DFT results

compound & symmetry & system & theory & remark & result & observed \\
\hline
(010)-oriented In3Al2GaP3As3 surface & Cm & 6.1 Å thick layer & PBE0@PBE & - & electron affinity 4.23 eV & - \\
(001)-oriented rock-salt PbSe surface & - & 18.6 Å thick layer & PBE0@PBE & - & electron affinity 3.31 eV & PbSe (Fm-3m): electron affinity 4.2 eV \\
CdCrSe2 & R3m & (11-20) surface, 6.2 Å film & WC & doubtful: it includes the strain energy of another functional's geometry & surface energy 0.45 J/m2 & - \\
SnHfNb2S8 & P3m1 & neutral V_S defect (site 8 of 8), supercell of 48 atoms & r²SCAN+D3(BJ) & - & density of states within about 0.4 eV of the Fermi level 0.334 states/eV per atom & - \\
C40 NbSi2 & P6222 & - & GGA-PBE & - & energy of formation -0.56 eV/atom & formation enthalpy -138 kJ/mol (298 K) \\
CdHgBe2S4 & P3m1 & - & PBE+D3(BJ) & doubtful: it includes the strain energy of another functional's geometry & energy of formation -0.64 eV/atom & - \\
MoS2 & - & 2D sheet & PBE0@PBE & - & electron affinity 3.45 eV & - \\
TiZrN2 & P4/mmm & neutral Ti vacancy, 32-atom cell & GGA-PBEsol & - & density of states within about 0.4 eV of the Fermi level 0.406 states/eV per atom & - \\
(110)-oriented In2PAs surface & I-42d & 12.9 Å thick layer & PET-OMat-S+D3(BJ) (machine-learned potential) & - & surface energy 0.72 J/m2 & - \\
Zr5Al2C3 & C2/m & - & r²SCAN & - & density of states within about 0.4 eV of the Fermi level 0.298 states/eV per atom & - \\
Mg2CdZnO4 & Cm & neutral Mg-on-Cd antisite, 32-atom cell & r²SCAN & - & mean outward shift of the defect site's first shell of neighbours -0.175 Å; largest shift of a host atom 0.199 Å & - \\
(010)-oriented orthorhombic NiGe surface & Pnma & 3.5 Å thick layer & GGA-PBE & - & work function 4.82 eV & - \\
YScN2 & P3m1 & - & SevenNet-0 (machine-learned potential) & - & bulk modulus 181 GPa & - \\
(0001)-oriented beta-Si3N4 surface & - & 7.3 Å thick layer & r²SCAN+D4 & - & electron affinity 3.64 eV & Si3N4 (amorphous): electron affinity 2.1 eV \\
WMoReS6 & Cm & 2D sheet, number of layers: 1 & rev-vdW-DF2 & - & cleavage energy 0.41 J/m2 & - \\
ScInO3 & R3c & - & r²SCAN & - & mean electron mass 0.41 m_e & - \\
InGa4P3As2 & R3m & - & MACE-MPA-0+D3(BJ) (machine-learned potential) & - & energy of formation -0.30 eV/atom & - \\
W2CuAl5 & P4/mmm & In substituting for Al (next to 6 Al, 2 Cu and 4 W), 1 in 20 & r²SCAN+rVV10 & - & density of states within about 0.4 eV of the Fermi level 0.122 states/eV per atom & - \\
Sn2SeS3 & R-3m & - & PW91 & doubtful: it includes the strain energy of another functional's geometry & energy of mixing from SnS2 and SnSe2 in the Fd-3m structure 2.022 meV/atom & - \\
WMoTe4 & P-6m2 & neutral V_Mo defect, 24-atom supercell, referenced to the pure elements & PET-MAD-S 1.6 (machine-learned potential) & doubtful: it includes the strain energy of another functional's geometry & defect formation energy 2.75 eV & - \\
(010)-oriented HfO2 surface & P21212 & 10.3 Å thick layer & DFT-LDA & - & theoretical smallest direct gap 2.530 eV & bulk HfO2 (monoclinic, P21/c): smallest direct gap 5.61 eV (powder, 300 K, diffuse reflectance) \\
Bi4P4Te3S3 & P2/m & - & AM05 & - & energy of formation 0.10 eV/atom & - \\
HfTiO4 & Pmc21 & neutral Ti_Hf defect, supercell of 24 atoms & r²SCAN & - & mean outward shift of the defect site's first shell of neighbours -0.101 Å; largest shift of a host atom 0.304 Å & - \\
(010)-oriented Fe3Pd surface & Cmmm & 4.2 Å thick layer & WC & - & work function 4.68 eV & - \\